First-principles data

formula & symmetry & case & experiment & method & result \\
\hline
sodium aluminum telluride (NaAlTe$_2$) & I$\bar{4}$2d, No. 122 & - & - & the study of doping limits (r2SCAN+rVV10, against HSE06's band edges) & depth of the n-type pinning level below the bottom of the conduction band 1.15 eV \\
wolframite-type indium vanadate(010) surface & P2/c, No. 13 & - & - & the study of adsorption in HSE06+D4 (starting from r2SCAN's structures) & ΔE$_{ads}$ of H (HSE06-D4) -1.08 eV \\
paratellurite (tellurium dioxide) & - & - & formation enthalpy = -323.6 kJ/mol (298 K) & DFT (r2SCAN) & heat of formation -1.08 eV/atom \\
UNa$_2$Te$_2$O$_{10}$(110) surface & C2/m, No. 12 & - & - & r2SCAN+rVV10 & semilocal IP 7.35 eV; electron affinity (semilocal DFT) 4.85 eV \\
bismuth disulfide & C2/m, No. 12 & S-site Pb (Pb$_{\mathrm{S}}$) & - & r2SCAN+rVV10, against HSE06's band edges & donor ionization energy 0.83 eV; defect acceptor level above the valence band edge 1.29 eV; depth of the deepest CTL from the closest band edge 0.83 eV \\
Zr2SeS2 & C2/m & - & - & r2SCAN+rVV10 & heat of formation -1.79 eV/atom \\
rock-salt SrO & Fm-3m & interstitial He & - & DFT (r2SCAN) & change in the cell's net magnetic moment due to a single helium interstitial 0.00 Bohr magnetons \\
scandium niobium boride (ScNbB$_3$) & Cmcm, No. 63 & - & - & DFT (r2SCAN) & elastic shear modulus 211 GPa; Young's modulus 485 GPa \\
Sc-Pt compound ScPt$_8$ & I4/mmm, No. 139 & neutral Pt vacancy (V$_{\mathrm{Pt}}$), Pt-rich regime & - & DFT (r2SCAN) & energy of formation 0.96 eV \\
scandium telluride (Sc$_5$Te$_4$) & I4/m, No. 87 & (310) surface & - & r2SCAN+rVV10 & work function φ 3.19 eV \\
calcium nickel antimonide (CaNi$_4$Sb$_2$) & I4/mcm, No. 140 & (100) surface & - & RPBE & H adsorption energy (RPBE) -0.30 eV; S adsorption energy (RPBE) -1.31 eV; RPBE adsorption energy of H relative to that of S 1.01 eV \\
Zn2Sn3O8 & C2/m & (100) surface & - & DFT (r2SCAN) & specific surface energy 0.37 J/m2 \\
AgBrO3Se & P-1 & - & - & r2SCAN+rVV10 & magnetic moment per atom 0.00 μB/atom \\
Y2Zr3Ge4 & Pnma & (101) surface & - & DFT (LDA) & work function φ 3.84 eV \\
cadmium beryllium telluride (CdBeTe$_2$) & Pna2$_1$, No. 33 & B in an interstitial position (B$_{\mathrm{i}}$) & - & r2SCAN+rVV10 & E$_{bind}$ (single B interstitial) -4.40 eV; ΔV$_{rel}$(B_i) 17.6 Å3; change in the cell's net magnetic moment due to a single boron interstitial 1 Bohr magnetons \\
F36RuY11 & P1 & - & - & r2SCAN0 & calculated lowest direct bandgap 6.58 eV; D$_{calc}$ 5.43 g/cm3; formation energy with respect to competing phases 41 meV atom⁻¹ \\
Hf$_4$ON & P2$_1$/c, No. 14 & - & - & r2SCAN+rVV10 & magnetic moment per atom 0.00 μB/atom \\
Al$_{11}$O$_{15}$N & P1, No. 1 & - & - & r2SCAN+rVV10 & average volume per atom 9.1 Å3/atom \\
strontium magnesium fluoride & Cmc2$_1$, No. 36 & - & - & a hybrid's calculation of manganese's light (HSE06 ΔSCF on r2SCAN+U's structure, scaled to measurement) & Mn²⁺ emission energy 1.999 eV \\
quaternary Heusler GaCoFeMn & F$\bar{4}$3m, No. 216 & - & - & DFT (r2SCAN) & heat of formation -0.07 eV/atom \\
Pr4Mg3Ru2 & P2/m & - & - & DFT (r2SCAN) & heat of formation -0.14 eV/atom \\
rhodium zinc germanide (Rh$_2$ZnGe) & Fm$\bar{3}$m, No. 225 & - & - & DFT (r2SCAN) & D$_{calc}$ 10.60 g/cm3; formation energy with respect to competing phases 49 meV atom⁻¹; atomisation energy per atom 4.58 eV/atom; total density of states (TDOS) at E$_F$ 0.35 per eV per atom \\
indium tantalate & C2/m, No. 12 & - & - & hybrid DFT (HSE06) & calculated E$_{gap}$ 5.19 eV \\
Al$_7$BN$_8$ & Cm, No. 8 & - & - & r2SCAN+rVV10 & heat of formation -1.51 eV/atom \\